Computed values

- (0 0 1) orthorhombic Ge surface [Cmcm, No. 63], 13.2-Å-thick slab passivated with hydrogen: PBE (remark: doubtful: the k-points may have missed a band edge, or a crossing of bands) theoretical lowest direct band-gap energy E_dir 0.311 eV
- monoclinic Al6AsP2Sb3 [Cm, No. 8]: PBE0@PBE theoretical lowest direct band-gap energy E_dir 1.759 eV
- (0 1 0) orthorhombic Ge5Sn surface [Imm2, No. 44], 18.5-Å-thick slab passivated with hydrogen: PBEsol (remark: doubtful: the gap is so narrow that the bands may be crossed or inverted) theoretical lowest direct band-gap energy E_dir 0.243 eV
- (1 0 0) orthorhombic Ge2Si surface [Imma, No. 74], 5.9-Å-thick slab passivated with hydrogen: revPBE theoretical lowest direct band-gap energy E_dir 1.540 eV
- hexagonal S2Ti [P6_3/mmc, No. 194], two-dimensional (2D) nanosheet, layer count 2: rVV10 theoretical lowest direct band-gap energy E_dir 0.904 eV
- (0 0 1) rock-salt ClK surface, 12.4 Å thick film: PBE0@PBE theoretical lowest direct band-gap energy E_dir 7.027 eV [expt.: bulk ClK (Fm-3m): band gap = 8.7 eV (single crystal, direct)]
- monoclinic MoS6W2 [Cm, No. 8], two-dimensional (2D) nanosheet, layer count 2: HSE06@PBE theoretical lowest direct band-gap energy E_dir 1.789 eV
- 2H-S2W [P6_3/mmc, No. 194], two-dimensional (2D) nanosheet, layer count 3: rev-vdW-DF2 theoretical lowest direct band-gap energy E_dir 1.832 eV [expt.: bulk S2W (P63/mmc): smallest direct gap = 2.0 eV (300 K, A exciton transition energy, exciton binding not added)]
- rhombohedral O6TeTl6 [R-3, No. 148]: WC theoretical lowest direct band-gap energy E_dir 1.523 eV
- (1 1 0) cubic Cs2F6Si surface [Fm-3m, No. 225], 9.4 Å thick film: HSE06@PBE theoretical lowest direct band-gap energy E_dir 8.421 eV
- (11-20) trigonal MgTe2Zn surface [P3m1, No. 156], 4.4 Å thick film: HSE06@PBE theoretical lowest direct band-gap energy E_dir 3.614 eV
- GaAl2N3 [P3m1]: HSE06@PBE theoretical lowest direct band-gap energy E_dir 4.343 eV [expt.: GaAl2N3 (alloy, P63mc): band gap = 4.87 eV (film, optical transmittance and reflectance)]
- In4AlAs5 [I-4m2]: r2SCAN theoretical lowest direct band-gap energy E_dir 0.525 eV
- (1 0 0) orthorhombic AlAs5Ga4 surface [Imm2, No. 44], 8.1 Å thick film: HSE06@PBE (remark: doubtful: the k-points may have missed a band edge, or a crossing of bands) theoretical lowest direct band-gap energy E_dir 1.635 eV [expt.: Al0.2Ga0.8As (alloy, F-43m): band gap = 1.76 eV (film, low temperature, -400 mV bias, photocurrent onset)]
- hexagonal C2SiTi [P6_3mc, No. 186]: PBEsol theoretical lowest direct band-gap energy E_dir 1.006 eV
- (1 1 0) chalcopyrite MgP2Si surface, 4.1 Å thick film: HSE06@PBE theoretical lowest direct band-gap energy E_dir 2.322 eV [expt.: bulk MgP2Si (chalcopyrite, I-42d): band gap = 2.34 eV (UV-vis-NIR transmittance)]
- (1 0 1) tetragonal Bi2O2Se surface [I4/mmm, No. 139], 7.5 Å thick film: r2SCAN theoretical lowest direct band-gap energy E_dir 2.150 eV
- fergusonite LuO4Ta [C2/c, No. 15]: HSE06@PBE theoretical lowest direct band-gap energy E_dir 6.096 eV
- GeSb2SeTe3 [R3m], sheet, 2 layers: r2SCAN+rVV10 (remark: doubtful: the gap is so narrow that the bands may be crossed or inverted) theoretical lowest direct band-gap energy E_dir 0.109 eV
- (11-20) rhombohedral AlAs5Ga2In2 surface [R3m, No. 160], 4.1 Å thick film: AM05 theoretical lowest direct band-gap energy E_dir 1.878 eV
- trigonal In2SSe [P-3m1, No. 164]: HSE06 theoretical lowest direct band-gap energy E_dir 1.350 eV
- Li3PS2Se2 [Fmm2], (110) surface, 11.6 Å film: PBE theoretical lowest direct band-gap energy E_dir 2.245 eV
- WMoSe4 [C2/m], sheet, 3 layers: PBE+D3(BJ) theoretical lowest direct band-gap energy E_dir 1.211 eV [expt.: bulk WMoSe4 (alloy, P63/mmc): smallest direct gap = 1.56 eV (optical absorption at room temperature)]
- NaLi5P2 [P3m1], (11-20) surface, 6.5 Å film: HSE06 theoretical lowest direct band-gap energy E_dir 1.549 eV